Calculated properties

ZnCd2Hg3S3Te3 [Cm, no. 8], ε_biax = -0.5% in the (001) plane / DFT (PBEsol) / V/N 28.3 Å³ per atom
rock-salt CaS [Fm-3m], at 2 GPa / DFT (r2SCAN) / V/N 22.5 Å³ per atom; vs lab value: CaS (Fm-3m) at ambient pressure: volume = 23.03 Å³/atom (diffraction)
rock-salt BaS [Fm-3m, no. 225], ε_biax = +0.5% in the (001) plane / WC / V/N 32.3 Å³ per atom; vs lab value: unstrained BaS (Fm-3m): volume = 32.58 Å³/atom (diffraction)
MnCl2 [C2/m, no. 12], ε_biax = +1.2% in the (001) plane / rev-vdW-DF2 / V/N 22.6 Å³ per atom
VSiC2 [P3m1, no. 156] / PET-MAD-S 1.6 (machine-learned potential) / V/N 10.9 Å³ per atom
Sn3Si4Ge7 [R3m, no. 160] / GFN1-xTB (tight binding) / V/N 25.0 Å³ per atom
In2Al2SbPAs2 [P1] / PET-OMAD-S+D3(BJ) (machine-learned potential) / V/N 25.2 Å³ per atom
Mg2La [Cmcm, no. 63] / DFT (r2SCAN) / V/N 28.3 Å³ per atom; vs lab value: Mg2La (Fd-3m): volume = 28.49 Å³/atom (295 K, diffraction)
Cu4CoO3 [Ima2] / PBE+U / V/N 13.6 Å³ per atom
Mg3P2 [P-3m1, no. 164], ε_biax = +0.5% in the (0001) plane / PET-OMat-S (machine-learned potential) / V/N 19.8 Å³ per atom; vs lab value: unstrained Mg3P2 (Pn-3m): volume = 20.75 Å³/atom (diffraction)
GaAlB2Sb4 [Pmm2, no. 25] / DFT (PBE) / V/N 24.6 Å³ per atom
1T-PtSe2 / PBE+D3(BJ) / V/N 19.8 Å³ per atom; vs lab value: volume = 20.18 Å³/atom (diffraction)
AuNiS2 [R-3m] / PET-OMat-S (machine-learned potential) / V/N 17.7 Å³ per atom
SrSnS3 [Pnma, no. 62], uniaxial strain ε = +4.5% along [100] / DFT (PBEsol) / V/N 22.5 Å³ per atom
Mo5B6 [Cmmm, no. 65], ε_biax = +3% in the (010) plane / DFT (PBEsol) / V/N 10.1 Å³ per atom
Sr3SiSe [P3m1], at 2 GPa / PET-OMat-S (machine-learned potential) / V/N 32.5 Å³ per atom
ScCu2 [I4/mmm] / MACE-MPA-0 (machine-learned potential) / V/N 15.2 Å³ per atom
Ta2VN3 [P-62m] / MACE-MPA-0 (machine-learned potential) / V/N 10.7 Å³ per atom
SnGeSi2O8 [Pm, no. 6] / r²SCAN+D3(BJ)-ATM / V/N 9.1 Å³ per atom
La2RuAlO6 [P4/mmm, no. 123], at 12 gigapascals / DFT (PBEsol) / V/N 10.9 Å³ per atom
CsCl-type AgLa [Pm-3m], +1% biaxial strain in the (001) plane / DFT (PBE) / V/N 28.2 Å³ per atom; vs lab value: unstrained AgLa (Pm-3m): volume = 26.58 Å³/atom (diffraction)
zinc-blende SiGe, ε_biax = +1.5% in the (001) plane / DFT (PBE) / V/N 22.5 Å³ per atom
HgZrNSb [P3m1, no. 156] / DFT (PBE) / V/N 27.0 Å³ per atom
FeMoSi2 [P21, no. 4] / MACE-MPA-0 (machine-learned potential) / V/N 13.0 Å³ per atom
W6CdSiSe6 [P-6] / PET-OMAD-S (machine-learned potential) / V/N 18.9 Å³ per atom
Na2Ti3CrO9 [C2/m, no. 12] / PBE+U / V/N 12.6 Å³ per atom
BiFeO3 [R3c, no. 161], ε_biax = +0.5% in the (0001) plane / PET-OMat-S (machine-learned potential) (remark: not the ground state) / V/N 13.0 Å³ per atom; vs lab value: unstrained BiFeO3 (R3c): volume = 12.36 Å³/atom (296 K, diffraction)
Hf2CoPtSi4 [Pm, no. 6] / DFT (LDA) / V/N 15.0 Å³ per atom
InGaAlP3 [Imm2, no. 44] / DFT (LDA) / V/N 21.7 Å³ per atom
Fe2Co3Au3 [P-4m2] / SevenNet-0 (machine-learned potential) / V/N 14.0 Å³ per atom
Co2NiSi6 [I4/mmm], -1% uniaxial strain along [110] / PET-OMAD-S (machine-learned potential) / V/N 12.6 Å³ per atom
Ba3ZrNb2O9 [P4/mmm, no. 123] / DFT (PBEsol) / V/N 13.9 Å³ per atom